First-principles data

According to PBE, InSb (P4/mmm, No. 123) has a volume per atom of 29.7 Å³ per atom. When InSb (F-43m) is measured, the volume is 33.98 Å³/atom (diffraction).